zinc-blende AlN, +1.2% shear, axes [001] and [110]
functional: M08-SO
calculated band-gap energy: 7.16 eV
measured: unstrained AlN (zincblende, F-43m): band gap 5.4 eV (0 K)

rhombohedral MoS₂
functional: rSCAN
calculated smallest direct gap: 1.904 eV

Au3Cu (I4/mmm), +2.4% biaxial strain in the (100) plane
functional: r2SCAN
remark: without LO-TO splitting
highest Γ-point phonon frequency: 151 1/cm

PdTe₂ (P-3m1, no. 164)
functional: r2SCAN
lowest zone-centre optic mode frequency (negative when imaginary): 76.49 1/cm

Ba₂SnOS₃ (Immm, no. 71)
functional: HSE06
calculated band-gap energy: 1.67 eV

Sc6CuAuIn4 (I4/mmm), +1.5% biaxial strain in the (001) plane
functional: r2SCAN
cell volume per atom: 21.2 Å^3/atom

CaHfO₃ (Cmcm, no. 63)
functional: PBEsol
remark: without LO-TO splitting
highest Γ-point phonon frequency: 730 1/cm

Li₂BaSrP₂ (Imm2, no. 44)
functional: optB88-vdW
cell volume per atom: 24.1 Å^3/atom

Mg₂Bi₂O₇ (C2/m, no. 12)
functional: optB86b-vdW+U
conduction-band effective mass: 0.17 m0

roquesite (CuInS₂)
functional: PET-OMAD-S (machine-learned potential)
elastic constant C44: 34.74 GPa
Poisson's ratio (Voigt–Reuss–Hill average): 0.360
polycrystalline longitudinal sound velocity: 4.594 km/s
polycrystalline shear wave velocity: 2.147 km/s
Debye characteristic temperature from elastic data: 261.9 K
measured: Debye temperature 264 K (chalcopyrite)

rock-salt CaTe, ε_biax = -3.6% in the (001) plane, all other strains zero
functional: LDA
calculated band-gap energy: 1.19 eV
measured: unstrained CaTe (Fm-3m): optical gap 4.1 eV

Ir₂PdGa₃ (P4/mmm, no. 123), +3% shear, axes [100] and [001]
functional: HSE06
remark: without LO-TO splitting
highest Γ-point phonon frequency: 255 1/cm

TaIrCoNi (I-4m2, no. 119)
functional: PBEsol
remark: without LO-TO splitting
highest Γ-point phonon frequency: 204 1/cm

InGa₃Al₃N₇ (R3m, no. 160)
functional: PBEsol
polycrystalline shear wave velocity: 4.315 km/s
Debye characteristic temperature from elastic data: 633.0 K

Sr2CdCu (R3m)
functional: PBEsol
cell volume per atom: 34.2 Å^3/atom

chalcopyrite BeSiAs2 (I-42d)
functional: PBEsol+D3(BJ)
cell volume per atom: 18.3 Å^3/atom

KNaTeBr₆ (P312, no. 149)
functional: PBEsol
elastic constant C33: 9.31 GPa
elastic constant C44: 4.64 GPa
Poisson's ratio (Voigt–Reuss–Hill average): 0.346
polycrystalline longitudinal sound velocity: 2.001 km/s
polycrystalline shear wave velocity: 0.972 km/s
Debye characteristic temperature from elastic data: 98.40 K

BaSrMo2O8 (I-4m2)
functional: r2SCAN-L
conduction-band effective mass: 1.24 m0

SbGa₂Al₃As₆ (P3m1, no. 156)
functional: PBEsol+SOC
formation energy: -0.21 eV/atom

CuAgZnSiSTe3 (P1), +0.8% biaxial strain in the (001) plane
functional: HSE06
calculated smallest direct gap: 1.120 eV
strain energy: 0.651 meV per atom
⟨σ∥⟩ (tension positive): 0.491 GPa

HgBiOTe (C2, no. 5)
functional: MACE-MPA-0 (machine-learned potential)
cell volume per atom: 25.4 Å^3/atom

3R-AgInO₂, (11-20)-plane biaxial strain: -0.8%
functional: r2SCAN
calculated band-gap energy: 0.73 eV
measured: unstrained AgInO2 (3-layer polytype, R-3m): band gap 2.1 eV (powder, diffuse reflectance)

Cd₂Zn₂S₃Se (Cmm2, no. 35)
functional: Stillinger-Weber (force field)
modulus of rigidity (Hill average): 35.27 GPa
polycrystalline Young's modulus (Hill): 90.39 GPa
Poisson's ratio (Voigt–Reuss–Hill average): 0.281
polycrystalline longitudinal sound velocity: 4.922 km/s
polycrystalline shear wave velocity: 2.714 km/s
Debye characteristic temperature from elastic data: 316.6 K

Cs₃RbTe₂ (P-4m2, no. 115), (001)-plane biaxial strain: -0.75%
functional: vdW-DF3-opt1
lowest zone-centre optic mode frequency (negative when imaginary): 36.21 1/cm